Simulation summary

BiGa$_{2}$Al$_{3}$As$_{6}$ (bismuth gallium aluminum arsenide) in #156 by GGA-PBEsol -> volume 24.6 Å3/atom
Sc-Hf-Zr-Ni compound Sc$_{3}$HfZr$_{2}$Ni$_{6}$ in #12, (001) biaxial strain, ε = -1% by r2SCAN+rVV10 -> volume 15.6 Å3/atom
FrInSe$_{2}$ (francium indium selenide) in #166 by PET-MAD-S 1.6+D3(BJ) (machine-learned potential) -> volume 30.6 Å3/atom
TaNbCu3Ti3 in No. 99 by GGA-PBEsol -> volume 14.9 Å3/atom
Cu$_{6}$Ga$_{2}$N (copper gallium nitride) in #225 by GGA-PBEsol -> volume 11.9 Å3/atom
SrV2O6 in C2/m, at 6 GPa by optB88-vdW -> volume 12.4 Å3/atom; vs observed: SrV2O6 (Pnma) at ambient pressure: volume 12.49 Å³/atom (diffraction)
Cu-Ga compound Cu$_{3}$Ga in #221 by r²SCAN -> volume 12.1 Å3/atom
SiSn in #58 by GFN1-xTB (tight binding) -> volume 27.1 Å3/atom
AlGaAsSb in #26, (100) biaxial strain, ε = +0.5% by SCAN0 -> volume 25.5 Å3/atom
Ti-Ag-Al compound Ti$_{4}$AgAl$_{3}$ in #47 by GGA-PBEsol -> volume 15.9 Å3/atom
Mg-Pd-Ag compound MgPd$_{3}$Ag$_{2}$ in #164 by PET-OMat-S (machine-learned potential) -> volume 16.4 Å3/atom
Ti-Cu-Ru-Zn compound Ti$_{6}$Cu$_{2}$RuZn$_{3}$ in #65 by PET-OMat-S (machine-learned potential) -> volume 15.1 Å3/atom
calcium hafnate (CaHfO$_{3}$) in #148 by GGA-PBEsol -> volume 13.3 Å3/atom
GaGe2SbSe5 in P3m1 by r2SCAN+rVV10 -> volume 24.0 Å3/atom
Cu-Pt compound Cu$_{3}$Pt in #139 by HSE -> volume 12.8 Å3/atom
Cs2PbH4 in I4/mmm by HSE -> volume 24.6 Å3/atom
Mg$_{2}$HgZn$_{3}$Te$_{6}$ (magnesium mercury zinc telluride) in #156 by GGA-PBEsol -> volume 30.8 Å3/atom
CsCl-type CuPd by MS-B86bl -> volume 13.1 Å3/atom; vs observed: volume 13.34 Å³/atom (diffraction)
MoV$_{3}$Se$_{2}$Te$_{6}$ in #156 by SCAN+rVV10 -> volume 24.2 Å3/atom
CaPb$_{2}$Te$_{3}$ (calcium lead telluride) in #71 by r²SCAN -> volume 34.3 Å3/atom
Ir-Ag-Cu compound IrAgCu$_{2}$ in #25 by r2SCAN+SOC -> volume 13.8 Å3/atom
NaKSe (sodium potassium selenide) in #166 by MACE-MPA-0 (machine-learned potential) -> volume 35.3 Å3/atom; vs observed: NaKSe (Pnma): volume 28.00 Å³/atom (diffraction)
Zn$_{3}$Cd$_{2}$S$_{2}$Te$_{3}$ in #160, pressure: 1.5 GPa by DFT-LDA -> volume 24.9 Å3/atom
BeZn$_{3}$Se$_{4}$ (beryllium zinc selenide) in #215 by r2SCAN+D4 -> volume 21.0 Å3/atom